How well do first-principles methods describe KY3F10 (Fm-3m)?

Volume. Calculations give 13.72 Å³/atom with r2SCAN and 13.56 Å³/atom with r2SCAN0. Experiment gives 13.77 Å³/atom (293 K, diffraction) and 13.74 Å³/atom (293 K, diffraction).

Density. Calculations give 4.34 g/cm³ with r2SCAN0 and 4.29 g/cm³ with r2SCAN. Measurements give 4.28 g/cm³ (cubic, 300 K).

Lattice thermal conductivity at 300 K. Calculations give 2.9 W/(m K) with r2SCAN. In the lab it is 3 W/(m K) (thermal conductivity, cubic, 300 K).